trigonal ordered KGaS0.25Se1.75 (space group P3m1) by DFT-r2SCAN (remark: doubtful: it includes the strain energy of another functional's geometry) → formation energy -0.15 eV per atom
B20 FeSi by PET-OMAD-S (machine-learned potential) → bulk modulus 213 GPa; vs expt.: bulk modulus = 172 GPa (B20, powder, X-ray diffraction in multianvil apparatus)
trigonal HfSSe (space group P3m1) by PBE0@PBE → calculated band gap 1.97 eV
orthorhombic RuNiCuAl3 (space group Amm2) by DFT-r2SCAN → calculated band gap 0.00 eV